{"compound": "β1-ZnPd", "method": "LDA", "mean atomic volume [A^3/atom]": 13.3, "measured": "volume 14.06 Å³/atom (diffraction)"}
{"compound": "monoclinic Sn2ZrHfO8", "space_group": "C2/m, No. 12", "method": "MACE-MPA-0 (machine-learned potential)", "bulk modulus K [GPa]": 185}